Simulation summary

GGA-PBE predicts that CsSnBi (space group Pnma) has a ρ of 5.65 g/cc, a formation energy with respect to competing phases of 2 meV/atom, an E_coh per atom of 2.43 eV per atom and a DOS(EF) of 0.15 per eV per atom. r²SCAN+rVV10 gives RbGaSnTe4 (space group I222) (spin-unpolarized) a ΔHf of -0.56 eV per atom. As measured, MnCN2 (R-3m) has a band gap of 3.4 eV (powder, 295 K, N K-edge X-ray emission and absorption). HSE gives MnCN2 (space group P63/mmc) a calculated band gap Eg of 3.46 eV. r²SCAN+rVV10 gives CsInSn2Br6 (space group Pmn2_1) a ΔHf of -1.06 eV per atom. r²SCAN gives Y7ScO12 (space group Pa-3) a ΔHf of -3.85 eV per atom. r²SCAN+U gives MnSnO4 (space group P2_1/c) a ρ of 6.17 g/cc and a formation energy with respect to competing phases of 42 meV/atom. r²SCAN+rVV10 gives TiSiAs (space group C2/m) a mean atomic volume of 16.0 Å3/atom. r²SCAN gives Mn4Ni7Cu2Ge3 (space group R3m) a calculated band gap Eg of 0.00 eV. r²SCAN gives AuCu3-type YIn3 an incompressibility of 61 GPa. r²SCAN predicts that U2Ta6N7 (space group Fm-3m) has a ΔHf of -1.16 eV per atom. r²SCAN+rVV10 predicts that Co3S2Br2 (space group P-4m2) has a maximum local magnetic moment of 2.28 μB, a saturation magnetization of 0.00 T and an energetic preference for ferromagnetism over the lowest-lying alternative ordering of -169 meV per magnetic atom. r²SCAN+U gives CuMn2F6 (space group P-1) a maximum local magnetic moment of 4.22 μB, a saturation magnetization of 1.00 T and an energetic preference for ferromagnetism over the lowest-lying alternative ordering of -34 meV per magnetic atom. r²SCAN gives BaPdPtSb2 (space group I4/mmm) a modulus of rigidity (G) of 34 GPa and a Young's modulus E of 91 GPa. GGA-PBE gives NaCu3HfS4 (space group P-43m) a ρ of 4.48 g/cc, a formation energy with respect to competing phases of 39 meV/atom and an E_coh per atom of 4.16 eV per atom. r²SCAN gives Li2SiTeO6 (space group Pnn2) an electronic contribution to the dielectric constant from r2SCAN of 3.43. GGA-PBE predicts that Hf3W2Co3B (space group P6_3/mcm) has a mean atomic volume of 14.9 Å3/atom. r²SCAN predicts that Co2S3 (dicobalt trisulfide) (space group C2/m) has a mean atomic volume of 15.2 Å3/atom. r²SCAN predicts that ZrTiB4 (space group P6/mmm) has a ΔHf of -1.07 eV per atom. the learned potential PET-MAD, at its own relaxed structure and not DFT's predicts that PtRhSe2Br2 (space group P2/m) has an average atomic volume at the MLIP-relaxed geometry of 25.51 Å3/atom, a ML-potential formation energy at its own relaxed geometry of -0.435 eV per atom and an energy relative to competing phases after MLIP-only relaxation of 88 meV/atom. r²SCAN predicts that KNaAg2O4 (space group Pmmn) has a total magnetic moment per atom of 0.00 μB/atom. r²SCAN gives Ba2Sr2Ni3O9 (space group C2) a ΔHf of -2.08 eV per atom. r²SCAN+rVV10 gives Lu3ScTe6 (space group C2/m) a ΔHf of -1.47 eV per atom. r²SCAN+U predicts that LiFe2F7 (space group I2_12_12_1) has a ρ of 3.10 g/cc. r²SCAN gives Li2FeO3 (space group C2) a total magnetic moment per atom of 0.00 μB/atom. r²SCAN+U predicts that LiMnCrO4 (space group P2/m) has a ρ of 4.25 g/cc and a formation energy with respect to competing phases of 52 meV/atom. r²SCAN gives LiSiON (space group P3m1) a calculated band gap Eg of 5.11 eV. r²SCAN+D4 gives Al(OH)3 (alumina trihydrate) (space group Cc) a calculated direct band gap of 6.39 eV. PBE force theorem gives Na3NiO3 (space group Cmc2_1) (transition: Néel) a Curie-Weiss temperature ΘCW from force-theorem exchange parameters of -551 K, an energy width of the spin-wave dispersion within the force-theorem approach of 172 meV and a spin-wave velocity (magnetic force theorem) of 74.1 km s⁻¹. HSE predicts that Sr2CdP2 (space group Cmc21) has a total magnetic moment per atom of 0.00 μB/atom. r²SCAN+U+V (U and V by linear response) predicts that LiCrS2 (space group P-3m1) (element: Cr) has a maximum local magnetic moment (r2SCAN+U+V) of 2.99 μB. In experiments on KOH (monoclinic, P21/m), the formation enthalpy is -424.7 kJ/mol (298.15 K). r²SCAN gives KOH (caustic potash) (space group P4/nmm) a ΔHf of -1.40 eV per atom. r²SCAN+rVV10 predicts that Tl5O2I (space group P2_1/m) has a total magnetic moment per atom of 0.00 μB/atom.